## zinc-blende BeS (F-43m)
optB86b-vdW results
heat of formation: -1.17 eV atom⁻¹
experiment: formation enthalpy = -55.8 kcal/mol, or -1.21 eV/atom (298 K)

## BiCuOSe (P4/nmm)
DFT-PBEsol results
heat of formation: -0.69 eV atom⁻¹

## half-Heusler HfPdSn
r2SCAN, corrected for spin-orbit coupling results
heat of formation: -0.77 eV atom⁻¹

## hexagonal perovskite Ba<sub>5</sub>Nb<sub>4</sub>O<sub>15</sub>
HSE06+D3 results
heat of formation: -3.10 eV atom⁻¹

## defect chalcopyrite mercury thiogallate (I-4, #82)
r2SCAN0 results
heat of formation: -0.75 eV atom⁻¹

## CdI2-type titanium dichloride (P-3m1, #164)
HSEsol results
heat of formation: -1.83 eV atom⁻¹
experiment: formation enthalpy = -515.5 kJ/mol (assessment of solution and chlorination calorimetry)

## tetragonal sodium thiophosphate (P-42<sub>1</sub>c, #114)
r2SCANh results
heat of formation: -1.07 eV atom⁻¹

## potassium fluoride (KF) (Fm-3m, #225)
LAK results
heat of formation: -3.03 eV atom⁻¹
experiment: formation enthalpy = -567 kJ/mol (298.15 K, National Bureau of Standards evaluated thermochemical data)

## InNaSe<sub>2</sub> (R-3m, #166)
BEEF-vdW results
heat of formation: -0.81 eV atom⁻¹

## orthorhombic ZnSiN2 (Pna21)
LAK results
heat of formation: -0.92 eV atom⁻¹

## hexagonal dinickel phosphide
r2SCAN+rVV10 results
heat of formation: -0.51 eV atom⁻¹
experiment: formation enthalpy = -44 kcal/mol, or -0.636 eV/atom (298 K)

## Ce3Ga3Ge2O10S3 (P-62c)
DFT-PBEsol results
heat of formation: -2.11 eV atom⁻¹